Computed values

Ba<sub>2</sub>Si<sub>3</sub>O<sub>8</sub> in #4 / GGA-PBEsol / static dielectric constant κ: 9.2 [expt.: Ba2Si3O8 (P21/c): static permittivity = 8.2 (polycrystal, 98.6% dense, Hakki-Coleman resonator)]
SnSTe in P-6m2 / rev-vdW-DF2 / average DOS within approximately ±0.2 eV of the Fermi level: 0.457 states/eV per atom
Co<sub>5</sub>Al in #189, (0001) in-plane biaxial strain of -2% / GGA-PBEsol / lattice strain perpendicular to the (0001) planes: 1.223 %
Ba<sub>2</sub>LaTaO<sub>6</sub> in #148, +1.5% [1-100] uniaxial strain, lateral dimensions fixed / G0W0+BSE (remark: doubtful) / binding energy of the lowest zero-momentum exciton: 0.637 eV / BSE refractive index at 589 nm: 2.208
FeSbSe in #14 / DFT-LDA / computed electronic band gap: 0.54 eV
U2BiN2 in I4/mmm, +2.4% biaxial strain in the (001) plane / GGA-PBEsol / mean atomic volume: 18.7 Å^3/atom [expt.: unstrained U2BiN2 (I4/mmm): volume = 19.37 Å³/atom (diffraction)]
AgNi3Cu3Al in R3m / HSE06 hybrid DFT / E<sub>f</sub>: -0.01 eV per atom
Ba<sub>2</sub>MnB<sub>2</sub>O<sub>6</sub> in #166 / GGA-PBEsol (remark: not the ground state) / electron effective mass: 2.62 m₀
Ru2NiGa2 in I4mm / r2SCAN meta-GGA / mean atomic volume: 13.0 Å^3/atom
YLuN<sub>2</sub> in #164, (0001) in-plane biaxial strain of +2.4% / SCAN0 / computed electronic band gap: 1.89 eV
In<sub>4</sub>NSb<sub>3</sub> in #23 / GGA-PBEsol / longest Sb bond length in the first coordination shell: 3.333 Å
elpasolite Cs<sub>2</sub>NaScCl<sub>6</sub>, +2% biaxial strain in (001), no Poisson relaxation / rSCAN (remark: doubtful: the result may have an error that comes from the set-up or the analysis) / electron effective mass: 3.30 m₀
InSbSeTe<sub>2</sub> in #166, ordering with R-3m symmetry, 0% of pairs unlike / rev-vdW-DF2 / mean atomic volume: 29.8 Å^3/atom
K<sub>2</sub>Li<sub>2</sub>HfSe<sub>4</sub> in #12 / r2SCAN meta-GGA (remark: doubtful) / electron effective mass: 0.48 m₀
Ni<sub>5</sub>LiP in #123, +3% uniaxial deformation along [110] / PET-OMat-S (machine-learned potential) / mean atomic volume: 11.4 Å^3/atom
SBr<sub>3</sub> in #8 / HSE06+D3 (remark: doubtful) / orientationally averaged effective hole mass (harmonic average): 4.067 m₀
TiWMoSe<sub>6</sub> in #156 / r²SCAN+rVV10 / bulk modulus B: 47 GPa
Na2BeGeP2 in P3m1 / GGA-PBEsol / E<sub>f</sub>: -0.36 eV per atom
Zn<sub>3</sub>Sn<sub>3</sub>Se<sub>4</sub>Te<sub>2</sub> in #12 / r2SCAN meta-GGA / mean atomic volume: 25.2 Å^3/atom
CoAg in #166, P = 6 GPa / GGA-PBEsol / length of lattice vector a: 2.643 Å / unit-cell parameter c: 13.12 Å / density ρ: 10.46 g cm⁻³ / average distance from each atom to its closest neighbor: 2.643 Å / shortest Co–neighbor distance in the first coordination shell: 2.643 Å / longest Co bond length in the first coordination shell: 2.667 Å
V<sub>2</sub>Pd<sub>3</sub> in #139, +3% uniaxial deformation along [110] / PET-MAD-S 1.6 (machine-learned potential) / elastic strain energy: 5.954 meV per atom / uniaxial stress σ (positive in tension): 4.561 GPa
Pt<sub>5</sub>Ni<sub>7</sub> in #47 / GGA-PBEsol / magnetic moment: 0.52 μB per atom
C6H12AgN2O8 in P-1, at a pressure of 4 GPa / HSE06+D3(BJ) / computed electronic band gap: 0.00 eV
SrCaPt<sub>6</sub>Al<sub>4</sub> in #191 / r²SCAN-L / mean atomic volume: 18.2 Å^3/atom
IrRhSi<sub>2</sub> in #11, (010) in-plane biaxial strain of -0.5% / OFR2 (remark: doubtful: the average over energy may be far from the value at the Fermi level itself, and can even change the other way) / average DOS within approximately ±0.2 eV of the Fermi level: 0.367 states/eV per atom
WNbCN in #123 / PET-OMat-S (machine-learned potential) / E<sub>f</sub>: -0.21 eV per atom
Zr<sub>2</sub>Pt<sub>6</sub>B in #225 / PET-MAD-S 1.6 (machine-learned potential) / lowest Γ-point phonon frequency excluding acoustic modes (imaginary reported as negative): 53.06 cm-1
C<sub>6</sub>H<sub>10</sub>INO<sub>2</sub> in #2, P = 2 GPa / rVV10 (remark: doubtful) / electron effective mass: 3.06 m₀
RuGe<sub>4</sub> in #152 / r²SCAN+rVV10 / mean atomic volume: 17.2 Å^3/atom
LaPtGa<sub>3</sub> in #107, at the lattice parameters of LaNiGa<sub>3</sub> / MS-B86bl / computed electronic band gap: 0.00 eV
Hf<sub>3</sub>B<sub>2</sub> in #127 / AM05 (remark: doubtful: it includes the strain energy of another functional's geometry) / E<sub>f</sub>: -0.52 eV per atom
Ca<sub>5</sub>Bi<sub>2</sub>O<sub>2</sub> in #123, (001) in-plane biaxial strain of +2.4% / HSE06 hybrid DFT / computed minimum direct band gap: 1.592 eV / median energy of optical transitions: 4.537 eV / elastic strain energy: 10.20 meV per atom / avg. in-plane stress (+ = tension): 2.796 GPa